Computed values

SrGeF6 (Fm-3m, #225), (001) surface, film thickness 12.6 Å / HSE06 / calculated minimum vertical band gap 8.171 eV
BaCuTeO6 (P312, #149), (11-20) surface, film thickness 10.3 Å / SG4 (remark: doubtful: the gap is so narrow that the bands may be crossed or inverted) / calculated minimum vertical band gap 0.026 eV
MgCdZnSe3 (P63mc), (10-10) surface, 3.6 Å film / HISS / calculated minimum vertical band gap 3.444 eV
Na4InBr5 (I4/m, #87) / HSE06 / calculated minimum vertical band gap 3.382 eV / direction-averaged hole mass m_h (harmonic mean) 0.525 m0
perite PbBiO2Cl, (110) surface, film thickness 5.1 Å / HSE06 / calculated minimum vertical band gap 3.917 eV [experimental value: PbBiO2Cl (Cmcm): optical gap = 2.45 eV (at an unstated temperature, by diffuse reflectance, on a powder)]
NaAlSe2 (I-42d, #122), (110) surface, film thickness 11.7 Å / MVS / calculated minimum vertical band gap 4.046 eV
HfZrSe3Te (C2/m), sheet, 3 layers / HSE06+D3 / calculated minimum vertical band gap 0.502 eV
Bi3AsSe3 (P2_1/m, #11), (010) surface, film thickness 10.5 Å / optB86b-vdW / calculated minimum vertical band gap 0.346 eV
SrAlSiH, film with its surfaces parallel to the (11-20) planes, ~8 Å thick, outermost H replaced by Cl / HSE06 / calculated minimum vertical band gap 1.428 eV
PdAsO4 (I4_1md, #109), (110) surface, film thickness 9.2 Å / HSEsol (remark: doubtful) / calculated minimum vertical band gap 0.323 eV
RbBaHgBi (F-43m), (110) surface, 11.9 Å film / HSE06 / calculated minimum vertical band gap 1.252 eV
GaAl2N3, film with its surfaces parallel to the (010) planes, slab thickness ca. 14 Å, Miller indices {110} in the underlying cubic lattice, B substitution at the outermost Al positions / HSE06 / calculated minimum vertical band gap 3.281 eV
In2Ga2BAs5 (Cm, #8), (010) surface, film thickness 4.0 Å / HSEsol / calculated minimum vertical band gap 2.135 eV
scheelite LuNbO4 (I41/a) / HISS / calculated minimum vertical band gap 6.391 eV
ordered CdS0.4Se0.6 (R3m, #160), (11-20) surface, film thickness 4.2 Å / HSE06 / calculated minimum vertical band gap 2.867 eV
Ge2PtSe2Te2 (C2/m, #12) / HSE06+D3 / calculated minimum vertical band gap 0.702 eV
ordered HfSe1.5Te0.5 (Pm, #6), 2D slab, 2L / r2SCAN+D3(BJ) / calculated minimum vertical band gap 0.393 eV
LaOH (R-3m), (11-20) surface, 6.0 Å film / HISS / calculated minimum vertical band gap 3.975 eV
IrPTe (Pca2_1, #29), (010) surface, film thickness 18.2 Å / HISS / calculated minimum vertical band gap 1.733 eV
SrTcO3 (C2/m, #12), (100) surface, film thickness 12.2 Å / HSE06 / calculated minimum vertical band gap 1.620 eV
HgSnSe (P3m1, #156), (11-20) surface, film thickness 10.3 Å / HSE06 / calculated minimum vertical band gap 1.372 eV
ScInS2 (P6_3/mmc, #194), (11-20) surface, film thickness 3.7 Å / HSEsol / calculated minimum vertical band gap 3.064 eV
CsAcTe2 (R-3m, #166) / HSE06 / calculated minimum vertical band gap 2.942 eV / direction-averaged hole mass m_h (harmonic mean) 0.489 m0
In2GaP2Sb (Imm2), (010) surface, 6.3 Å film / HSE06 / calculated minimum vertical band gap 1.326 eV